DFT results

[EAM (force field)] gold in No. 229: atomic volume = 17.3 Å3/atom; vs experimental value: Au (Fm-3m): volume 16.96 Å³/atom (diffraction)
[EAM (force field)] FeCo2Pd in No. 10: atomic volume = 12.4 Å3/atom
[PBE] Cd7Pb in No. 123: atomic volume = 24.5 Å3/atom
[PBE] HfCo2 in Fd-3m, at 12 GPa: atomic volume = 12.8 Å3/atom; vs experimental value: HfCo2 (Fd-3m) at ambient pressure: volume 13.68 Å³/atom (diffraction)
[PET-MAD-S 1.6+D3(BJ) (machine-learned potential)] ordered Hf0.5Zr0.5S2 in No. 10: atomic volume = 22.5 Å3/atom
[PBEsol] ordered CdSe0.5Te0.5 in No. 160 (remark: doubtful): atomic volume = 31.2 Å3/atom
[PBE] Li2BiSbS4 in Pmma: atomic volume = 21.1 Å3/atom
[PET-MAD-S 1.6 (machine-learned potential)] silicon dioxide in No. 180, under biaxial strain of -2% in the (0001) plane: atomic volume = 13.4 Å3/atom; vs experimental value: unstrained SiO2 (P6222): volume 13.23 Å³/atom (diffraction)
[MACE-MPA-0 (machine-learned potential)] Ga3AsSb2 in No. 156: atomic volume = 27.8 Å3/atom
[PBE] SbNbO4 in Cmmm: atomic volume = 14.0 Å3/atom; vs experimental value: SbNbO4 (Pna21): volume 13.47 Å³/atom (diffraction)
[PBE] CsLuSeTe in No. 25: atomic volume = 47.0 Å3/atom
[rev-vdW-DF2] B1 rubidium hydride: atomic volume = 26.7 Å3/atom; vs experimental value: volume 27.50 Å³/atom (diffraction)
[PBE] CaZrGe2Si2 in No. 44: atomic volume = 20.3 Å3/atom
[MACE-MPA-0 (machine-learned potential)] Sr2LaNbO6 in P4/mmm: atomic volume = 16.5 Å3/atom
[MACE-MPA-0 (machine-learned potential)] Mn8CN in No. 225: atomic volume = 10.6 Å3/atom
[PBE] HfPtSi in No. 216: atomic volume = 18.9 Å3/atom; vs experimental value: HfPtSi (Pnma): volume 15.91 Å³/atom (diffraction)